{"compound": "trigonal bismuth tellurium iodide (BiTeI)", "space_group": "P3m1, no. 156", "system": "2D sheet, 1 layer", "method": "r²SCAN+rVV10", "E_f [eV per atom]": -0.46}
{"compound": "monoclinic Hf2ZrS6", "space_group": "C2/m, no. 12", "system": "2D sheet, 1 layer", "method": "DFT-PBE", "remark": "doubtful: it includes the strain energy of another functional's geometry", "E_f [eV per atom]": -1.63}
{"compound": "orthorhombic CoNi4Si10", "space_group": "Immm, no. 71", "method": "DFT-PBE", "E_f [eV per atom]": -0.40}
{"compound": "orthorhombic ordered MoAs0.5P0.5", "space_group": "Pmn21, no. 31", "method": "SevenNet-0 (machine-learned potential)", "E_f [eV per atom]": -0.53}
{"compound": "rhombohedral Zn4SnGeSi2O12", "space_group": "R3, no. 146", "method": "PBE+D3(BJ)", "remark": "doubtful: it includes the strain energy of another functional's geometry", "E_f [eV per atom]": -1.83}
{"compound": "beta-strontium disilicide", "space_group": "I41/amd, no. 141", "method": "optB88-vdW", "E_f [eV per atom]": -0.34, "observed": "formation enthalpy -120.9 kJ/mol (298 K, Knudsen effusion mass spectrometry and weight loss)"}
{"compound": "orthorhombic ordered In0.5Ga0.5P", "space_group": "Pmn21, no. 31", "method": "DFT-PBEsol", "E_f [eV per atom]": -0.27}
{"compound": "orthorhombic CdBiS2Cl", "space_group": "Pnma, no. 62", "method": "DFT-PBEsol", "E_f [eV per atom]": -0.69}